DFT results

Calculations on a neutral As-on-Al antisite defect (next to 4 As) in Al4PAs3 (Pmm2, #25) (32 atoms/cell) with GGA-PBE yield a calculated largest gap near E_F of 0.478 eV and a calculated ε(lowest unoccupied) − ε(highest occupied) of 0.320 eV.
Calculations on the orthorhombic perovskite SrHfO3 (100) surface (Pnma, #62) (8.6 Å thick layer) with LDA yield a calculated E_g (direct) of 3.679 eV. Measurements on SrHfO3 (Pnma) find a band gap of 6.1 eV (film, spectroscopic ellipsometry).